[vdW-DF2] CaV2O6 (#12): lattice constant a = 10.284 Å, length of lattice vector b = 3.701 Å, cell length c = 7.294 Å, lattice parameter β = 103.56 °; vs measured: a = 10.049, b = 3.671, c = 7.033 Å (powder XRD, on the paper's own axes)